According to PBE+U, MnFeF₅ (manganese iron fluoride) in C2/c, no. 15 has a volume of 14 Å³ per atom.

According to DFT (PBE), Sr2CrVO6 in P4/mmm (P4/mmm order with 67% unlike pairs) has a volume of 12 Å³ per atom.

At the PET-MAD-S 1.6 (machine-learned potential) level, ordered Ta₀.₈₇₅Nb₀.₁₂₅ in Im-3m, no. 229 shows a volume of 18 Å³ per atom.

At the r2SCAN meta-GGA level, TlIn₃SbBi₃ in Amm2, no. 38 (biaxial ε∥ = -1.5%, (001) plane) shows a volume of 31 Å³ per atom.

According to DFT (PBE), the Li-Pd-Sn compound LiPd₂Sn in Fm-3m, no. 225 has a volume of 16 Å³ per atom. Measurements on it find a volume of 15.36 Å³/atom (diffraction).

At the DFT (PBE) level, InBPAs in Pmm2 shows a volume of 19 Å³ per atom.

According to r2SCAN meta-GGA, SiGe in Cm has a volume of 21 Å³ per atom.

According to PBE+D3(BJ), ordered W₀.₇₅Mo₀.₂₅Se₂ in Imm2, no. 44 has a volume of 20 Å³ per atom.

At the DFT (PBE) level, SrTi₂HfO₆ (strontium titanium hafnium oxide) in R32, no. 155 shows a volume of 12 Å³ per atom.

At the DFT (PBEsol) level, the Ti-Nb-Cu-Al compound TiNbCu₄Al₂ in Pmm2, no. 25 shows a volume of 14 Å³ per atom.

According to DFT-LDA, brannerite-type zinc metavanadate (under uniaxial strain of -2.4% in the [010] direction) has a volume of 10 Å³ per atom. In the lab, unstrained ZnV2O6 (C2) shows a volume of 11.07 Å³/atom (diffraction).

According to r2SCAN meta-GGA, TiWN₂ (titanium tungsten nitride) in P-6m2, no. 187 (ordered P-6m2 structure with 8% unlike-atom pairs) has a volume of 10 Å³ per atom.